Computed values

CaSn2Ge2 (P-3m1, trigonal) | MACE-MPA-0 (machine-learned potential) (remark: without LO-TO splitting) | highest Γ-point phonon frequency: 137 cm⁻¹
cubic ZnSe, P = 2 GPa | PBE (remark: without LO-TO splitting) | highest Γ-point phonon frequency: 206 cm⁻¹; vs experimental value: ZnSe (zinc blende, F-43m) at ambient pressure: highest zone-centre phonon 205 cm⁻¹ (powder, 300 K, Raman scattering)
Zr3Hf (Pm-3m, cubic) | r2SCAN (remark: without LO-TO splitting) | highest Γ-point phonon frequency: 171 cm⁻¹
wurtzite BeTe | PBEsol (remark: without LO-TO splitting) | highest Γ-point phonon frequency: 510 cm⁻¹; vs experimental value: BeTe (F-43m): highest zone-centre phonon 461 cm⁻¹ (film, Raman scattering)
1T-SnSSe, +2% equibiaxial strain in (0001) | SevenNet-l3i5+D3(BJ) (machine-learned potential) (remark: without LO-TO splitting) | highest Γ-point phonon frequency: 292 cm⁻¹
TaWTiRu (F-43m, cubic) | MACE-MPA-0 (machine-learned potential) (remark: without LO-TO splitting) | highest Γ-point phonon frequency: 242 cm⁻¹
antifluorite Li2S (Fm-3m, cubic) | PBEsol (remark: without LO-TO splitting) | highest Γ-point phonon frequency: 387 cm⁻¹; vs experimental value: highest zone-centre phonon 373 cm⁻¹ (powder, Raman spectroscopy)
TaNb2 (I4/mmm) | PBEsol (remark: without LO-TO splitting) | highest Γ-point phonon frequency: 197 cm⁻¹
Ga4SbAs3 (P-43m, cubic) | PBEsol (remark: without LO-TO splitting) | highest Γ-point phonon frequency: 249 cm⁻¹
half-Heusler LiZnP, -0.75% uniaxial strain parallel to [111] | PBEsol (remark: without LO-TO splitting) | highest Γ-point phonon frequency: 391 cm⁻¹; vs experimental value: unstrained LiZnP (F-43m): highest zone-centre phonon 363 cm⁻¹ (Raman scattering)
CsCl-type ScAg, +2% uniaxial strain parallel to [001] | PBEsol (remark: without LO-TO splitting) | highest Γ-point phonon frequency: 167 cm⁻¹
LaCd2Ge2 (P-3m1, trigonal) | MACE-MPA-0 (machine-learned potential) (remark: without LO-TO splitting) | highest Γ-point phonon frequency: 134 cm⁻¹
TaAl (P-3m1, trigonal) | PBEsol (remark: without LO-TO splitting) | highest Γ-point phonon frequency: 342 cm⁻¹
Sn3Sb2 (P-3m1, trigonal) | PBEsol (remark: without LO-TO splitting) | highest Γ-point phonon frequency: 123 cm⁻¹
delafossite CuGaO2 (R-3m), at 5 GPa | PET-OMAD-S (machine-learned potential) (remark: without LO-TO splitting) | highest Γ-point phonon frequency: 723 cm⁻¹; vs experimental value: CuGaO2 (rhombohedral delafossite, R-3m) at ambient pressure: highest zone-centre phonon 729 cm⁻¹ (Raman spectroscopy)
zinc-blende CdTe (F-43m), at 8 GPa | PBEsol (remark: without LO-TO splitting) | highest Γ-point phonon frequency: 180 cm⁻¹; vs experimental value: CdTe (F-43m) at ambient pressure: highest zone-centre phonon 141 cm⁻¹ (Raman scattering)
LuRu2Si2 (I4/mmm, tetragonal) | PBEsol (remark: without LO-TO splitting) | highest Γ-point phonon frequency: 432 cm⁻¹
NaZnAs (P4/nmm, tetragonal), -0.75% equibiaxial strain in (001) | PBEsol (remark: without LO-TO splitting) | highest Γ-point phonon frequency: 228 cm⁻¹
α-Sn, +2% uniaxial deformation along [111], cell otherwise fixed | PBE (remark: without LO-TO splitting) | highest Γ-point phonon frequency: 179 cm⁻¹; vs experimental value: Sn (alpha (diamond cubic), Fd-3m): highest zone-centre phonon 196.7 cm⁻¹ (film, 300 K, Raman mapping)
rutile SnO2, +0.5% uniaxial strain parallel to [001] | PBEsol (remark: without LO-TO splitting) | highest Γ-point phonon frequency: 732 cm⁻¹; vs experimental value: unstrained SnO2 (rutile, P42/mnm): highest zone-centre phonon 779.2 cm⁻¹ (powder, Raman)
CaC2 (I4/mmm, tetragonal), +1.6% equibiaxial strain in (100) | PBEsol (remark: without LO-TO splitting) | highest Γ-point phonon frequency: 1862 cm⁻¹; vs experimental value: unstrained CaC2 (I4/mmm): highest zone-centre phonon 1864 cm⁻¹ (powder, Raman at room temperature)
TiTaCu2 (P4/mmm, tetragonal) | PET-OMat-S (machine-learned potential) (remark: without LO-TO splitting) | highest Γ-point phonon frequency: 220 cm⁻¹
MgGeN2 (R-3m) | PBEsol (remark: without LO-TO splitting) | highest Γ-point phonon frequency: 670 cm⁻¹
rock-salt TiC (Fm-3m, cubic), +1.6% equibiaxial strain in (110) | r2SCAN (remark: without LO-TO splitting) | highest Γ-point phonon frequency: 507 cm⁻¹